Benchmark for C4H4Cl4O3 (P21/c)

Volume. Calculations give 13.62 Å³/atom with r2SCAN+rVV10. In the lab it is 14.61 Å³/atom (293 K, diffraction).